Within PBEsol, MgHfPtZn (space group P4₂/mmc, No. 131) is found to have a volume per atom of 16.8 A^3/atom.
RuCoPbO₆ (space group P3̄1c, No. 163) was studied in PBEsol, where its volume per atom equals 12.0 A^3/atom.
Within PET-OMat-S (machine-learned potential), Hf₄AuGeC₂ (space group P6̄m2, No. 187) is found to have a volume per atom of 16.3 A^3/atom.
Within PBEsol, SnB₂MoO₆ (space group R3̄, No. 148) is found to have a volume per atom of 11.4 A^3/atom.
Pb2GeO4 (space group P21/c) was studied in r2SCAN, where its volume per atom equals 16.2 A^3/atom.
Within PET-OMat-S (machine-learned potential), Cu₉InSn₂ (space group P4/mmm, No. 123) is found to have a volume per atom of 14.4 A^3/atom.
Within r2SCAN, Sc₂C₂N₄O (space group C2/c, No. 15) is found to have a volume per atom of 10.2 A^3/atom.
Cu₂AlBS₄ (space group P1, No. 1) was studied in SevenNet-0 (machine-learned potential), where its volume per atom equals 16.4 A^3/atom.
Within PBEsol, V3RhPt4 (space group Amm2) (at 4 GPa) is found to have a volume per atom of 13.7 A^3/atom.
Al₄Si₂SeS (space group I4̄2m, No. 121) was studied in HSE06, where its volume per atom equals 22.5 A^3/atom.
Cd₆ZnS₂Se₅ (space group R3m, No. 160) (-1.2% (0001) biaxial strain) was studied in PBEsol, where its volume per atom equals 26.0 A^3/atom.
Within PBEsol, CdHfF6 (space group R-3) is found to have a volume per atom of 18.6 A^3/atom.
Within LDA, YRh2B2C (space group I4/mmm) is found to have a volume per atom of 11.8 A^3/atom.
Within PBEsol, Ca₂NbN₃ (space group C2/c, No. 15) is found to have a volume per atom of 15.4 A^3/atom.
Within r2SCAN, AuCu3-type ScPd₃ is found to have a volume per atom of 15.7 A^3/atom. In the lab, it shows a volume of 15.79 Å³/atom (diffraction).
Pt₃Al (space group Pmmn, No. 59) was studied in PBEsol, where its volume per atom equals 14.7 A^3/atom.
Na₂ZnSiSe₄ (space group I4̄, No. 82) (pressure: 4 GPa) was studied in r2SCAN, where its volume per atom equals 22.6 A^3/atom.
Mo10CuNiAl4 (space group I-42m) was studied in PBEsol, where its volume per atom equals 14.6 A^3/atom.
C₁₀H₁₂As₂O₄ (space group P1̄, No. 2) was studied in r2SCAN+D3(BJ), where its volume per atom equals 10.7 A^3/atom.
CoPt7 (space group I4/mmm) (+0.8% biaxial strain in the (001) plane) was studied in SevenNet-0 (machine-learned potential), where its volume per atom equals 15.3 A^3/atom.
Co₇Al (space group Fm3̄m, No. 225) (+1.6% (001) biaxial strain) was studied in EAM (force field), where its volume per atom equals 11.8 A^3/atom.
Within HISS, PbGe₃SSe₃ (space group Cm, No. 8) is found to have a volume per atom of 24.7 A^3/atom.
Co2PtAl4 (space group R-3m) was studied in r2SCAN, where its volume per atom equals 13.4 A^3/atom.
Within LDA, TaPdCuIn (space group F-43m) is found to have a volume per atom of 15.4 A^3/atom.